With RPBE, we obtain for tetragonal InNaTe2 [I4/mcm] a lattice constant a of 8.615 Å and a cell parameter along the c axis of 7.396 Å. In the lab, InNaTe2 (I4/mcm) shows a = 8.33 Å.
With HSEsol, we obtain for B2 AlSc a formation enthalpy of -0.50 eV atom⁻¹.
Calculations on orthorhombic BaV2O6·H2O [P2_12_12_1] with B3LYP (remark: it relaxed far from the starting structure) yield a single-crystal elastic constant C33 of 19.2 GPa, a single-crystal elastic constant C44 of 9.0 GPa and a single-crystal elastic constant C66 of 23.0 GPa.
Calculations on weissbergite (S2SbTl) (on the r2SCAN+D4 structure) with r²SCAN yield an optical permittivity ε_opt of 8.54. When S2SbTl (P-1) is measured, the electronic permittivity is 10.732 (300 K, refractive index dispersion).
With vdW-DF2, we obtain for natrotantite (Na2O11Ta4) a cell volume per atom of 12.8 Å³/atom. As measured, Na2O11Ta4 (R-3c) has a volume of 11.99 Å³/atom (diffraction).
With optB88-vdW, we obtain for rhombohedral Na3Li(SO4)2·6H2O [R3c] a formation enthalpy of -1.44 eV atom⁻¹.
With GGA-PBE, we obtain for α-CuInSe2 a single-crystal elastic constant C33 of 71.2 GPa, a single-crystal elastic constant C44 of 30.5 GPa and a single-crystal elastic constant C66 of 30.4 GPa.
With HSEsol, we obtain for orthorhombic GaS9SbTb4 [Aea2] a lattice constant a of 13.384 Å, a cell length b of 13.695 Å and a cell parameter along the c axis of 13.974 Å. Experimentally, it has a = 13.53, b = 13.85, c = 14.05 Å (293 K, diffraction, on the paper's own axes).
With r²SCAN, we obtain for orthorhombic BaF4Zn [Cmc2_1] an isotropic modulus of rigidity of 27.3 GPa, an E_iso of 71.4 GPa, a Poisson coefficient ν in the isotropic approximation of 0.307, a single-crystal elastic constant C11 of 139 GPa, a single-crystal elastic constant C12 of 44.6 GPa and a single-crystal elastic constant C13 of 67.3 GPa.
Calculations on rutile NiF2 [P42/mnm] with MS2 yield a formation enthalpy of -2.02 eV atom⁻¹. When it is measured, the formation enthalpy is -651.4 kJ/mol, or -2.25 eV/atom (298 K).
Calculations on rock salt FRb [Fm-3m] with B3LYP yield a formation enthalpy of -2.86 eV atom⁻¹. In the lab, it shows a formation enthalpy of -133.2 kcal/mol, or -2.888 eV/atom (from solid metal and gaseous halogen).
With HSEsol, we obtain for Pb2VO2(SeO3)2Cl [P21] a cell volume per atom of 15.4 Å³/atom. Experimentally, it has a volume of 15.75 Å³/atom (293 K, diffraction).
Calculations on cubic perovskite CoF3K (on the r2SCAN+U structure) with r2SCAN+U with independent particles and HSE06's gap, at long wavelengths yield an index of refraction of 1.50 and a refractive index anisotropy (Δn) of 0.00213. Experimentally, it has a refractive index of 1.468 (powder, at 589 nm, grain immersion).
With GGA-PBE, we obtain for orthorhombic FeO3Y [Pnma] an optical permittivity ε_opt of 11.5.
With HSEsol, we obtain for orthorhombic GeP4Rb4Se12 [Pca2_1] a calculated energy gap of 2.41 eV. Experimentally, GeP4Rb4Se12 (orthorhombic) has a band gap of 2.0 eV.
With HISS, we obtain for CuInTe2 [I-42d] (on the r2SCAN+rVV10 structure) a calculated minimum vertical gap between the valence and conduction bands of 1.36 eV. In the lab, CuInTe2 (I-42d) shows a band gap of 0.98 eV (chalcopyrite).
Calculations on trigonal F6Li2Zr [P-31m] with HSEsol (remark: the highest of several in any direction) yield a longitudinal-optical (LO) phonon frequency at the Brillouin zone center of 643 cm^-1.
Calculations on hexagonal B2Nd3Ni13 [P6/mmm] with LDA (remark: 4f moments left out) yield a total magnetic moment per atom of 0.04 Bohr magnetons per atom. Experiment gives B2Nd3Ni13 (phase not stated) a saturation moment per atom of 0.381 μB (4.2 K, at 9 T).
With vdW-DF-cx, we obtain for orthorhombic IIn [Cmcm] a formation enthalpy of -0.46 eV atom⁻¹. In the lab, it shows a formation enthalpy of -116.3 kJ/mol (298 K).
Calculations on Tl3PS4 [Pnma] with r2SCAN0 yield a formation enthalpy of -0.56 eV atom⁻¹.
With r2SCAN0, Reuss's bound, as under hydrostatic pressure, we obtain for rhombohedral B4Fe3GdO12 [R32] a bulk elastic modulus of 185 GPa.
Calculations on A15 GeV3 [Pm-3n] with PET-OMat, Reuss's bound at 300 K, on a structure that the potential relaxed and DFT didn't yield a bulk elastic modulus of 157 GPa. As measured, GeV3 (Pm-3n) has a bulk modulus of 170 GPa (300 K).
With r2SCAN+rVV10, we obtain for L21 NbNi2Sn a lattice constant a of 6.130 Å. In experiments on it, a = 6.162 Å (AlCu2Mn type, powder).
Calculations on orthorhombic perovskite FeO3Tb with GGA-PBE (remark: 4f moments left out) yield a μ_spin(Fe) of 3.54 Bohr magnetons. In experiments on it, the ordered moment is 4.8 μB (orthorhombic perovskite, for Fe, neutron diffraction).
With PBEsol, Reuss's bound at 300 K, on the crystal relaxed again in that, we obtain for B3 AlSb a bulk elastic modulus of 53 GPa. In the lab, it shows a bulk modulus of 58.2 GPa.
With vdW-DF3-opt2, we obtain for AlB2-type B2Y [P6/mmm] a formation enthalpy of -0.64 eV atom⁻¹.
With LDA, we obtain for alpha-GeTe [R3m] a lattice constant a of 4.131 Å and a cell parameter along the c axis of 10.380 Å. As measured, it has a = 4.173, c = 10.691 Å (300 K, diffraction).
With B3LYP, we obtain for rock salt EuTe a cell volume per atom of 38.2 Å³/atom. Experimentally, it has a volume of 35.68 Å³/atom (diffraction).
With r2SCAN+D4, we obtain for 2H-WSe2 [P63/mmc] (remark: the highest polar mode's) a zone-center transverse-optic mode frequency ω_TO of 308 cm^-1.
Calculations on cubic CeSn3 [Pm-3m] with vdW-DF3-opt2 (remark: in its own antiferromagnetic order) yield a total magnetic moment per atom of 0.00 Bohr magnetons per atom.
Calculations on cubic AgBiBr6Cs2 [Fm-3m] with vdW-DF2 yield a cell volume per atom of 39.9 Å³/atom.
Calculations on orthorhombic Ba2BiInSe5 [Cmc2_1] with r²SCAN yield a formation enthalpy of -1.43 eV atom⁻¹.